Calculated properties

compound	symmetry	case	lab value	method	remark	result
orthorhombic BiGaO₃	No. 26	-	-	r²SCAN	-	cell length a 3.642 Å; b lattice parameter 5.855 Å; c-axis lattice parameter 6.032 Å
rhombohedral InFeB₂O₆	No. 148	substitutional Mg impurity at the In site (Mg_In), site fraction 1/7	-	r²SCAN	not the ground state	cell length a 4.724 Å; c-axis lattice parameter 14.96 Å; average bond length at the dopant site (6 nearest neighbors) 2.150 Å; ΔV_atom/V_atom -0.906 %
rhombohedral YNi₂In	No. 166	-	-	r²SCAN	-	cell length a 4.399 Å; c-axis lattice parameter 12.85 Å; ρ 7.431 g/cm³; nearest-neighbor distance averaged over all atoms 2.620 Å; closest atom–atom distance 2.597 Å
tetragonal RuPt₆Pd	No. 123	substitutional Co impurity at the Pd site (Co_Pd), site fraction 1/4	-	r²SCAN	-	cell length a 3.917 Å; c-axis lattice parameter 7.796 Å; average bond length at the dopant site (12 nearest neighbors) 2.747 Å
SrPdBi2O6	R3	Cu substituting for Pd, 1 in 4	-	r²SCAN	-	cell length a 5.883 Å; average bond length at the dopant site (6 nearest neighbors) 2.039 Å
cubic Ba₂HfTaO₆	No. 225	substitutional Rb impurity at the Ba site (Rb_Ba), site fraction 1/8	-	r²SCAN	-	cell length a 8.256 Å; average bond length at the dopant site (12 nearest neighbors) 2.963 Å; ΔV_atom/V_atom -0.392 %
YIr2	P63/mmc	-	-	r²SCAN	-	cell length a 5.332 Å; c-axis lattice parameter 8.679 Å
rhombohedral SrCa₂Zn₂Ga₂	No. 166	-	-	r²SCAN	-	cell length a 4.525 Å; c-axis lattice parameter 30.28 Å; ρ 4.063 g/cm³; nearest-neighbor distance averaged over all atoms 2.844 Å; closest atom–atom distance 2.614 Å
In2Al2PAs3	P-4m2	Ge substituting for P, 1 in 4	-	r²SCAN	-	cell length a 4.116 Å; c-axis lattice parameter 11.84 Å; average bond length at the dopant site (4 nearest neighbors) 2.599 Å; ΔV_atom/V_atom 0.734 %
tetragonal Ti₅AgAl₄	No. 123	-	-	r²SCAN	-	cell length a 2.823 Å; c-axis lattice parameter 20.32 Å
cubic CaAgRhH₆	No. 216	substitutional Ni impurity at the Rh site (Ni_Rh), site fraction 1/4	-	r²SCAN	-	cell length a 6.960 Å; average bond length at the dopant site (6 nearest neighbors) 1.542 Å; ΔV_atom/V_atom -2.203 %
orthorhombic Pb₈O₁₅Br	No. 44	-	-	r²SCAN	-	cell length a 7.015 Å; b lattice parameter 13.91 Å; c-axis lattice parameter 7.392 Å
monoclinic Al₆P₅Sb	No. 5	substitutional Ge impurity at the Sb site (Ge_Sb), site fraction 1/4	-	r²SCAN	-	cell length a 12.46 Å; b lattice parameter 5.609 Å; c-axis lattice parameter 7.814 Å; average bond length at the dopant site (4 nearest neighbors) 2.426 Å; ΔV_atom/V_atom -0.898 %
orthorhombic LaTaN₂O	No. 26	-	-	GGA-PBEsol	-	cell length a 4.070 Å; b lattice parameter 5.642 Å; c-axis lattice parameter 5.698 Å
Ca3TaN3	Cmcm	-	-	r²SCAN	-	cell length a 8.744 Å; b lattice parameter 10.64 Å; c-axis lattice parameter 5.137 Å
ecandrewsite (ZnTiO₃)	-	-	a = 5.078, c = 13.924 Å (single crystal, single-crystal X-ray diffraction)	GGA-PBEsol	-	cell length a 5.068 Å; c-axis lattice parameter 13.84 Å
karrooite (MgTi₂O₅)	-	substitutional Se impurity at the O site (Se_O) (next to 1 Mg and 3 Ti), site fraction 1/30	-	HSE	-	cell length a 3.812 Å; b lattice parameter 9.766 Å; c-axis lattice parameter 10.00 Å; average bond length at the dopant site (4 nearest neighbors) 2.452 Å; ΔV_atom/V_atom 3.219 %
rhombohedral Mg₂IrCuO₆	No. 146	substitutional Cd impurity at the Cu site (Cd_Cu), site fraction 1/4	-	r²SCAN	-	cell length a 5.133 Å; c-axis lattice parameter 13.75 Å; average bond length at the dopant site (6 nearest neighbors) 2.218 Å; ΔV_atom/V_atom 3.093 %
ZrSe2	P63/mmc	-	-	r2SCAN+D3(BJ)	-	cell length a 3.733 Å; c-axis lattice parameter 25.16 Å
monoclinic Pb₄Se₃	No. 12	-	-	GGA-PBEsol	-	cell length a 7.092 Å; b lattice parameter 4.099 Å; c-axis lattice parameter 14.06 Å; ρ 8.786 g/cm³; nearest-neighbor distance averaged over all atoms 2.994 Å; mean nearest-neighbour (NN) distance of selenium for a coordination number of 6 3.023 Å
monoclinic Mo₃Co₂PtAl₂	No. 6	-	-	GGA-PBEsol	-	cell length a 5.176 Å; b lattice parameter 4.328 Å; c-axis lattice parameter 5.362 Å
Mg5La6Ag	Cmmm	-	-	r²SCAN	-	cell length a 5.589 Å; b lattice parameter 16.78 Å; c-axis lattice parameter 7.887 Å; ρ 4.771 g/cm³; nearest-neighbor distance averaged over all atoms 3.379 Å; closest atom–atom distance 3.361 Å
chalcopyrite MgGeAs₂	-	-	-	HSE	-	cell length a 5.955 Å; c-axis lattice parameter 11.11 Å; ρ 4.162 g/cm³; nearest-neighbor distance averaged over all atoms 2.480 Å; mean nearest-neighbour (NN) distance of arsenic for a coordination number of 4 2.525 Å
Ca2Cu2AsSb	P-6m2	-	-	r²SCAN	-	cell length a 4.305 Å; c-axis lattice parameter 8.093 Å
monoclinic Mg₃Se₂Te	No. 8	-	-	r²SCAN	-	cell length a 7.478 Å; b lattice parameter 4.319 Å; c-axis lattice parameter 10.61 Å; ρ 3.475 g/cm³; nearest-neighbor distance averaged over all atoms 2.605 Å; mean nearest-neighbour (NN) distance of tellurium for a coordination number of 4 2.743 Å
orthorhombic CaSn₂Bi₂	No. 63	-	-	r²SCAN	-	cell length a 4.705 Å; b lattice parameter 27.30 Å; c-axis lattice parameter 4.648 Å
orthorhombic Sn₃Ge₈Si	No. 25	-	-	r²SCAN	-	cell length a 4.140 Å; b lattice parameter 4.163 Å; c-axis lattice parameter 17.75 Å
orthorhombic CaTl₂O₄	No. 63	substitutional Ba impurity at the Ca site (Ba_Ca), site fraction 1/6	-	HSE	-	cell length a 3.367 Å; b lattice parameter 11.09 Å; c-axis lattice parameter 10.54 Å; average bond length at the dopant site (6 nearest neighbors) 2.621 Å; ΔV_atom/V_atom 2.311 %
rhombohedral SrMo₁₇C₁₈	No. 160	-	-	r²SCAN	-	cell length a 8.844 Å; c-axis lattice parameter 17.03 Å
monoclinic LaPdCuSn₂	No. 11	-	-	r²SCAN	-	cell length a 4.550 Å; b lattice parameter 4.507 Å; c-axis lattice parameter 10.79 Å; ρ 8.200 g/cm³; nearest-neighbor distance averaged over all atoms 2.749 Å; ∠(a, c) of the conventional cell 91.08 deg
hexagonal MoAl₅	No. 182	substitutional Ge impurity at the Al site (Ge_Al) (site 2 of 3), site fraction 1/30	-	r²SCAN	-	cell length a 4.880 Å; c-axis lattice parameter 8.807 Å; average bond length at the dopant site (12 nearest neighbors) 2.780 Å; ΔV_atom/V_atom 0.018 %
tetragonal Co₂B	No. 140	-	a = 5.02, c = 4.22 Å (tetragonal CuAl2-type)	GGA-PBEsol	-	cell length a 4.902 Å; c-axis lattice parameter 4.186 Å